DFT results

Crystal & Space group & System & Functional & Remark & Volume [Å³ per atom] & expt. \\
\hline
MnCo3 & Pm-3m & - & PBE & doubtful & 10.4 & - \\
ZrTiGeSi3 & C2 & - & LDA & - & 15.1 & - \\
ordered MoTe0.5Se0.5 & P3m1 & - & optB88-vdW & - & 20.7 & - \\
Ga3PAs2 & P3m1 & - & LDA & - & 21.5 & - \\
CuZr & Pm-3m & -1.6% uniaxial strain along [110] & PBEsol & - & 16.7 & - \\
ordered HgS0.75Se0.25 & C2/m & - & PBE & - & 22.4 & - \\
HfSnS4 & P-3m1 & -0.8% axial strain in the [11-20] direction & r²SCAN+D3(BJ) & - & 22.5 & - \\
ordered ZrSn0.5Ge0.5O4 & Cmm2 & - & WC & - & 12.0 & - \\
indium(III) sulfide & R-3m & (0001) biaxial strain, ε = +0.75% & r²SCAN+rVV10 & - & 22.6 & unstrained In2S3 (R-3c): volume 21.83 Å³/atom (diffraction) \\
CsRb2EuBi4 & Cmcm & - & PBE+U & - & 45.7 & - \\
In3Cu5O4 & Cm & - & SevenNet-0 (machine-learned potential) & - & 16.0 & - \\
K2NaFeF6 & Fm-3m & - & PBE+U & - & 15.1 & - \\
ordered Cd0.25Zn0.75S0.5Se0.5 & P3m1 & 8 GPa & PBE & - & 20.8 & - \\
PtMoS2Te2 & P-6m2 & - & PBE+D3(BJ) & - & 20.7 & - \\
hexagonal close-packed iridium & - & - & GFN1-xTB (tight binding) & - & 15.4 & Ir (Fm-3m): volume 14.15 Å³/atom (diffraction) \\
CsPb2Cl5 & I4/mcm & - & LDA & - & 27.5 & volume 30.19 Å³/atom (223 K, diffraction) \\
TaVSe5 & I4mm & 6 GPa & LDA & - & 22.6 & - \\
NbWAl6 & P4/mmm & - & r2SCAN & - & 15.3 & - \\
Pb3ZrO5 & I4/mcm & - & SevenNet-l3i5 (machine-learned potential) & - & 17.1 & - \\
SnGe2Te3 & Cm & (100) biaxial strain, ε = -3% & PBE & - & 28.9 & - \\
ordered InAs0.5P0.5 & P-4m2 & (001) biaxial strain, ε = +1.2% & GFN1-xTB (tight binding) & - & 27.5 & - \\
hexagonal tungsten carbide & - & - & BLYP & - & 11.0 & volume 10.38 Å³/atom (diffraction) \\
Cr3Hf2ZrN6 & Amm2 & - & PBEsol & - & 10.3 & - \\
Al6P5As & P3m1 & - & GFN1-xTB (tight binding) & - & 21.5 & - \\
Si2CGe & Pmn21 & (001) biaxial strain, ε = -0.75% & GFN1-xTB (tight binding) & - & 16.0 & - \\
ordered Hf0.5Zr0.5Ge0.5Si0.5O4 & I-4 & +1.5% axial strain in the [100] direction & PET-MAD-S 1.6+D3(BJ) (machine-learned potential) & - & 10.1 & - \\
In3GaP4 & P-43m & - & SevenNet-l3i5 (machine-learned potential) & - & 24.9 & - \\
SnSi2 & Fm-3m & - & PET-OMAD-S (machine-learned potential) & - & 22.4 & - \\
CoPt2NiGe4 & Pm & +1.6% axial strain in the [100] direction & vdW-DF-C09 & - & 14.9 & - \\
OsIrS4 & P2/m & - & rVV10 & - & 18.3 & - \\
AgNiF4 & P21/c & - & PBE+U & - & 13.2 & - \\
Ge2SiN4 & P21/m & - & PBE & - & 12.0 & - \\